We ran r2SCAN on La2SnTe (space group I41/amd) and found that its V/N is 35.3 Å³ per atom.

We ran r2SCAN+U on Li24PbMn3Cl32 (space group I4/mmm) and found that its V/N is 18.6 Å³ per atom.

When TmBiTe3 (space group R3m) is calculated with r2SCAN+D4, the V/N is 34.2 Å³ per atom.

When tetragonal strontium tin oxide (space group I4/mcm) is calculated with HSE06, the V/N is 13.2 Å³ per atom. Experiment gives SrSnO3 (Pnma) a volume of 13.07 Å³/atom (diffraction).

We ran r2SCAN+rVV10 on Lu2AsTe (space group R-3m) and found that its V/N is 24.7 Å³ per atom.

We ran r2SCAN on KBePO4 (space group Pna21) and found that its V/N is 12.5 Å³ per atom. Experiment gives it a volume of 12.51 Å³/atom (diffraction).

We ran r2SCAN on VCu63 (space group Fm-3m) (no spin) and found that its V/N is 11.5 Å³ per atom.

When Cu2CdSnS4 (copper cadmium tin sulphide) (space group I-4) is calculated with r2SCAN, the V/N is 21.2 Å³ per atom.

When Ba3Sb2S7 (space group C2/c) is calculated with r2SCAN+rVV10, the V/N is 28.9 Å³ per atom.

When CdTe (cadmium(II) telluride) is calculated with HSE06, the V/N is 35.5 Å³ per atom. Measurements on it find a volume of 34.01 Å³/atom (diffraction).

We ran r2SCAN+D4 on As2Te2Se (space group C2/m) and found that its V/N is 28.1 Å³ per atom.

When spinel zinc gallium oxide (space group Fd-3m) is calculated with r2SCAN+rVV10, the V/N is 10.3 Å³ per atom.

When BaSr2MgSi2O8 (space group P-3m1) is calculated with HSE06, the V/N is 13.1 Å³ per atom.

We ran r2SCAN on α-zinc pyrovanadate and found that its V/N is 13.2 Å³ per atom. When Zn2V2O7 (C2/m) is measured, the volume is 12.71 Å³/atom (diffraction).

We ran r2SCAN on Hf36CSe18 (space group P3m1) (spin-restricted) and found that its V/N is 20.8 Å³ per atom.

When Ho10SbTe11 (space group P-1) (no spin) is calculated with r2SCAN+rVV10, the V/N is 30.4 Å³ per atom.

When MgCu2-type BaPd2 is calculated with r2SCAN, the V/N is 21.5 Å³ per atom.

We ran r2SCAN+rVV10 on bcc elemental tantalum and found that its V/N is 17.9 Å³ per atom. Measurements on it find a volume of 18.06 Å³/atom (diffraction).

When CdAlSbTe (space group Pmn21) is calculated with HSE06, the V/N is 32.0 Å³ per atom.

We ran PBEsol on Cs3GaO3 (space group C2/m) and found that its V/N is 22.6 Å³ per atom.

We ran r2SCAN on epsilon1-tricopper germanide and found that its V/N is 12.4 Å³ per atom.

We ran r2SCAN on CuFeSe2 (space group P-42m) and found that its V/N is 20.8 Å³ per atom. In the lab, CuFeSe2 (P-42c) shows a volume of 21.12 Å³/atom (diffraction).

When TlI7 (space group P-1) is calculated with r2SCAN+rVV10, the V/N is 42.5 Å³ per atom.

When Cu2AlSe3 (space group Cc) is calculated with r2SCAN, the V/N is 21.2 Å³ per atom.

We ran r2SCAN+rVV10 on Pb3SnTe4 (space group R-3m) and found that its V/N is 33.6 Å³ per atom.

We ran r2SCAN+rVV10 on orthorhombic barium metagermanate and found that its V/N is 16.7 Å³ per atom.

When TbDy3Al8 (space group R3m) is calculated with r2SCAN, the V/N is 20.0 Å³ per atom.

We ran r2SCAN+rVV10 on Nd3Se2I5 (space group Pnma) and found that its V/N is 33.6 Å³ per atom.

When Cs2PbTe2 (space group Ibam) is calculated with r2SCAN, the V/N is 51.6 Å³ per atom.

We ran r2SCAN+U on Mn(BF4)F (space group C2/c) and found that its V/N is 13.1 Å³ per atom.

When Y5Ir2Au (space group I4/mcm) is calculated with r2SCAN, the V/N is 24.5 Å³ per atom.

When Mg3Ag7In2 (space group I4/mmm) is calculated with r2SCAN, the V/N is 18.3 Å³ per atom.